Simulation summary

monoclinic Bi2Cu(SeO3)4 (space group P21/c) by r2SCAN => bulk modulus B 41 GPa
Ti2AlN (space group P63/mmc) by r2SCAN => r2SCAN-calculated λ × mean-squared phonon energy 496 meV², logarithmic average phonon frequency ω_log in r2SCAN 36.1 meV
GdCuW2O8 (space group P-1) by r²SCAN+U => r2SCAN+U BTE phonon MFP at 50% thermal conductivity accumulation at room temperature 5.6 nm, four-phonon contribution to the total scattering rate of heat-carrying phonons at room temperature (BTE, r2SCAN+U) 17.1 %
orthorhombic Ca2GeS4 (space group Pnma) by r²SCAN+rVV10 => formation energy -1.61 eV atom⁻¹
orthorhombic La2ZrO5 (space group Pnma) by HSE06 => formation energy -3.60 eV atom⁻¹
monoclinic Ag3SnP7 (space group P21/m) by Boltzmann equation in the hybrid HSE06 => coherence (tunnelling) conductivity normalised to total κL at room temperature (HSE06 + BTE) 3.91 %, ratio of the largest to the smallest principal lattice thermal conductivity at room temperature calculated with the HSE06 hybrid functional 1.23, smallest principal value of the lattice thermal conductivity tensor at room temperature (HSE06) 2.49 W/mK, mean relative phonon linewidth at room temperature (HSE06) 1.5 %, average κL at room temperature (HSE06, BTE) 2.71 W/mK [experimental value: thermal conductivity 1.5 W/(m K) (polycrystal, 295 K, less the electrons' part, lattice part of the measured thermal conductivity)]
rock-salt ThC (space group Fm-3m) by phonons alone in r²SCAN, at 300 K => electron MFP at room temperature from r²SCAN 4.9 nm
monoclinic Ag2SiS3 (space group P21/c) by G0W0@r²SCAN, with spin-orbit coupling where it matters, averaged at 300 K, over all directions => mean G₀W₀ electron effective mass 0.256 m_e
tetragonal Zr2Si (space group I4/mcm) by optB86b-vdW => net magnetic moment μ 0.00 μB per atom
ZnBe2Te3 (space group Cc) by a thermal average over PBEsol's bands (fitted to HSE06's, with spin-orbit coupling) => valence-band conductivity effective mass based on HSE06 bands 0.431 m_e
Ag6Zn7 (space group R-3m) by r2SCAN => formation energy -0.05 eV atom⁻¹
RbAuS3 (space group C2/c) by r²SCANh => theoretical bandgap energy 2.82 eV